SiGe (space group R-3m), +0.75% biaxial strain in the (0001) plane by DFT-HSE06 -> calculated band gap 1.0 eV [lab value: Si0.5Ge0.5 (alloy, amorphous): optical gap 1.43 eV (film, hydrogenated a-Si,Ge:H, about 50 at.% Ge, magnetron sputtered, Tauc plot)]
orthorhombic VCrPt4 intermetallic (space group Pmmm), [010] axis strained uniaxially by +1.5% by SevenNet-l3i5 (machine-learned potential) -> lowest optical phonon at the zone centre (negative if imaginary) 48.97 cm⁻¹
tetragonal KVF2Cl2 (space group P4/mmm) by DFT-r2SCAN -> magnetic moment 0.3 μB/atom
triclinic Sb2Te2SeS (space group P-1) by DFT-PBEsol -> density 5.894 g/cm³, mean distance to the nearest neighbour 2.615 Å, lattice constant a 7.315 Å, lattice constant b 7.549 Å, lattice constant c 7.769 Å, mean distance from Se to its 3 nearest neighbours 2.793 Å
tetragonal SrCu3Ga intermetallic (space group I4mm) by MACE-MPA-0 (machine-learned potential) -> shear modulus (Hill average) 14.32 GPa, Young's modulus (Hill average) 39.45 GPa, elastic constant C11 92.39 GPa, elastic constant C12 19.86 GPa, elastic constant C13 47.66 GPa, elastic constant C33 66.17 GPa
monoclinic Hf3TiN4Br4 (space group Pm) by r2SCAN+D3(BJ) -> volume 18 Å³/atom
tetragonal ordered GeS0.5Se0.5 (space group I41/amd) by PET-MAD-S 1.6 (machine-learned potential) (remark: without LO-TO splitting) -> highest zone-center phonon 179 cm-1
rhombohedral magnesium actinium tin bromide (MgAcSnBr) (space group R-3m) by r2SCAN+D3(BJ) -> calculated band gap 0.9 eV
InAlPBi (space group P2221), on the lattice of InAlPSb by DFT-HSE06 -> calculated band gap 0.3 eV
monoclinic sodium lithium titanium oxide (Na2Li2TiO4) (space group C2/m) by DFT-PBEsol -> calculated smallest direct gap 2.645 eV
triclinic copper(II) orthovanadate (space group P-1) by DFT-HSE06 -> calculated band gap 2.9 eV [lab value: band gap 2.18 eV (powder, diffuse reflectance)]
rhombohedral V2CSn (space group R-3m) by DFT-PBEsol -> lowest optical phonon at the zone centre (negative if imaginary) 95.04 cm⁻¹, resistivity from phonons at 300 K (in the basal plane) 28.05 μΩ cm, resistivity from phonons at 300 K (along c) 41.47 μΩ cm, electron-phonon coupling constant λ 0.721, electrons' mean free path at 300 K 2.887 nm
GdIr2Ga2 (space group I4/mmm), -2% uniaxial strain along [001] by PET-OMat-S (machine-learned potential) -> volume 18 Å³/atom
monoclinic magnesium lead tin sulfide (MgPb2SnS4) (space group P2/m), [100] axis strained uniaxially by +2.4% by SCAN+rVV10 -> energy relative to the unstrained cell 2.532 meV/atom, uniaxial stress, positive in tension 1.525 GPa
rhombohedral calcium platinum hydride (CaPtH2) (space group R-3m) by DFT-HSE06 -> volume 15 Å³/atom
rhombohedral NbMoCN (space group R3m) by DFT-PBEsol (remark: without LO-TO splitting) -> highest zone-center phonon 715 cm-1
chalcopyrite silver aluminium diselenide (space group I-42d), [001] axis strained uniaxially by +2% by DFT-PBEsol (remark: without LO-TO splitting) -> highest zone-center phonon 353 cm-1
AgLi2LaP2 (space group P-3m1), on the lattice of NaLi2LaP2 by SCAN -> calculated smallest direct gap 0.838 eV
orthorhombic Ru4NiPdAl4 intermetallic (space group Amm2) by r2SCAN+rVV10 -> volume 13 Å³/atom
TaNb6Au (space group Pm-3) by DFT-PBEsol (remark: without LO-TO splitting) -> highest zone-center phonon 258 cm-1
NbMo5Pt2 (space group P-4m2) by DFT-PBEsol -> lowest optical phonon at the zone centre (negative if imaginary) 73.62 cm⁻¹
tetragonal CaGeP2 (space group I-42d) by PET-OMAD-S (machine-learned potential) (remark: without LO-TO splitting) -> highest zone-center phonon 398 cm-1
Mg2ZnS2Te (space group Cmc21) by DFT-PBEsol -> mean electronic relative permittivity 5.480, long-wavelength refractive index (mean over directions) 2.341
chalcopyrite MgSiP2 (space group I-42d), +1.5% shear strain between [100] and [001] by DFT-PBEsol (remark: without LO-TO splitting) -> highest zone-center phonon 481 cm-1
monoclinic Ga4AlP2Bi2Sb (space group Cm) by DFT-r2SCAN -> density 5.765 g/cm³, mean distance to the nearest neighbour 2.502 Å, lattice constant a 13.87 Å, lattice constant b 4.199 Å, lattice constant c 10.31 Å, β of the conventional cell 119.4 °
cubic Li3Tl intermetallic (space group Fm-3m), under biaxial strain of -0.5% in the (111) plane by HISS -> volume 18 Å³/atom [lab value: unstrained Li3Tl (Fm-3m): volume 18.55 Å³/atom (diffraction)]
tetragonal strontium nickel arsenide (SrNi2As2) (space group I4/mmm), under biaxial strain of +3% in the (100) plane by DFT-r2SCAN -> calculated band gap 0.0 eV [lab value: unstrained SrNi2As2 (I4/mmm): band gap 0 eV (a metal, no gap)]
Mg2SiO4 (space group P-3m1) by DFT-r2SCAN -> lowest optical phonon at the zone centre (negative if imaginary) 154.3 cm⁻¹, mean electronic relative permittivity 2.710, long-wavelength refractive index (mean over directions) 1.646, birefringence (extraordinary less ordinary index) 0.025 [lab value: Mg2SiO4 (forsterite): refractive index 1.67 (at 589 nm, single value for birefringent crystal); Mg2SiO4 (forsterite, Pnma): size of the birefringence 0.035 (at 589 nm, gamma minus alpha)]
hexagonal molybdenum gallium carbide (Mo2GaC) (space group P-6m2) by HSE03 (remark: doubtful: it includes the strain energy of another functional's geometry) -> energy relative to the R3m structure 77.11 meV/atom
orthorhombic boron monosulfide (space group Fmm2) by PBEsol+D3(BJ) -> volume 13 Å³/atom
1T-palladium diselenide, under 1 GPa pressure by optPBE-vdW -> lowest optical phonon at the zone centre (negative if imaginary) 108.7 cm⁻¹
Al2SeS (space group P2/m) by PET-OMat-S+D3(BJ) (machine-learned potential) -> shear modulus (Hill average) 17.10 GPa, Young's modulus (Hill average) 43.42 GPa, highest zone-centre vibration of the computed cell 474.1 cm⁻¹, Poisson's ratio (Hill average) 0.269